Computed values

[r2SCAN+rVV10] In2TeSe5 in P1: volume = 29 Å³ per atom
[r2SCAN] monoclinic Sr2RuNbO6 in P21/c, no. 14: density = 6.14 g cm⁻³, E_compound − E_competing phases = 5 meV atom⁻¹, cohesive energy Ec = 6.03 eV/atom
[r2SCAN] orthorhombic SrSc2SiO6 in Cmc21, no. 36: E_f = -3.5 eV/atom
[r2SCAN] cubic Na2OsF7 in Fd-3m, no. 227: total magnetic moment per atom = 0.0 Bohr magnetons per atom
[r2SCAN] tetragonal TcNiSi2 in P4/mmm, no. 123: total magnetic moment per atom = 0.0 Bohr magnetons per atom
[r2SCAN] orthorhombic Mg2NbN3 in Cmme, no. 67: density = 3.92 g cm⁻³, E_compound − E_competing phases = 58 meV atom⁻¹, cohesive energy Ec = 5.22 eV/atom
[r2SCAN] brannerite-type MgV2O6 in C2/m: volume = 11 Å³ per atom [observed: volume 11.28 Å³/atom (diffraction)]
[r2SCAN+U] Mn3Si2O10 in Pnnm: volume = 9 Å³ per atom
[r2SCAN+rVV10] tetragonal Bi in I41/amd, no. 141: density = 10.53 g cm⁻³, E_compound − E_competing phases = 68 meV atom⁻¹, cohesive energy Ec = 2.46 eV/atom, N(EF) = 0.52 per eV per atom [observed: Bi (R-3m): cohesive energy 209.6 kJ/mol (sublimation enthalpy to atoms); Bi (native bismuth, R-3m): density 9.8 g/cm³]
[r2SCAN] tetragonal MnPt4Ag(113) surface in P4/mmm, no. 123: surface energy = 1.5 J/m2
[r2SCAN] orthorhombic WFe3P2 in Pmn21, no. 31: E_f = -0.3 eV/atom
[r2SCAN] hexagonal Mg19SbC2ON7S2(0001) surface in P63/mmc, no. 194 (remark: may be polar): surface energy = 1.1 J/m2
[r2SCAN] monoclinic SrHf2CoP4 in P21/m, no. 11: highest magnetic moment on any atom = 0.87 μ_B, magnetization = 0.00 T, absolute DOS spin polarization at EF = 0.00 %, energy change from FM to the most stable non-FM ordering = -16 meV per magnetic atom
[r2SCAN] Nb5Ru4B in P2/m: E_f = -0.4 eV/atom
[r2SCAN] tetragonal Zn3O2 in I-4m2, no. 119: E_f = -1.3 eV/atom
[r2SCAN] orthorhombic Co6Pd3C in Fmmm, no. 69: E_f = 0.2 eV/atom